DFT results

rhombohedral SrBaS2O8 [R-3], same cell size and shape as BaSrSe2O8
functional: DFT (PBEsol)
ε(0): 14.3

CdSe [P42/mnm]
functional: r2SCAN+D4
remark: doubtful
ε(0): 9.2
experiment: CdSe (P63mc): static permittivity 10.2 (300 K, for longitudinal acoustic mode)

tetragonal IrLiRb2Cl6 [I4/m]
functional: DFT (r2SCAN)
remark: doubtful
ε(0): 12.5

trigonal InLiRbCsH6 [P3m1], (0001) biaxial strain, ε = +1.6%
functional: DFT (PBEsol)
ε(0): 11.4

Sr2LuSbO6 [C2/m]
functional: DFT (PBEsol)
ε(0): 20.1
experiment: Sr2LuSbO6 (cubic): static permittivity 11.3 (at 1 MHz)

α-rhombohedral B, (0001) biaxial strain, ε = -2.4%
functional: r2SCAN+D4
ε(0): 9.2
experiment: unstrained B (β-B, R-3m): static permittivity 13 (at 0.5 MHz)

rhombohedral BiRbSeTe [R3m]
functional: DFT (PBEsol)
remark: doubtful
ε(0): 29.1

BaYCuSe3 [Cmcm], -1% biaxial strain in the (001) plane
functional: DFT (r2SCAN)
ε(0): 14.5

Hf2N2Se [P-3m1]
functional: DFT (LDA)
ε(0): 23.4

rock-salt BaO, (001) biaxial strain, ε = +1.2%
functional: DFT (r2SCAN)
ε(0): 91.9
experiment: unstrained BaO (Fm-3m): static permittivity 34 (at 248 and 333 K, 600 MHz)

Sr2MgTeO6 [C2/m]
functional: DFT (r2SCAN)
ε(0): 14.4

monoclinic GaIn3TeSeS2 [Pm]
functional: DFT (PBEsol)
remark: doubtful: it relaxed to a cell whose proportions differ from the given one's by over 8%
ε(0): 26.0

tetragonal Zn3Mg2O5 [I-4m2]
functional: DFT (PBEsol)
ε(0): 8.0

monoclinic YLaLi2Se4 [P2/m]
functional: DFT (r2SCAN)
ε(0): 23.6

SrPbCl4 [P4/mmm]
functional: DFT (LDA)
ε(0): 14.1

hexagonal AlCuSe2 [P63/mmc]
functional: DFT (r2SCAN)
ε(0): 9.9
experiment: AlCuSe2 (I-42d): static permittivity 8.28 (in the basal plane, polarised infrared reflectivity)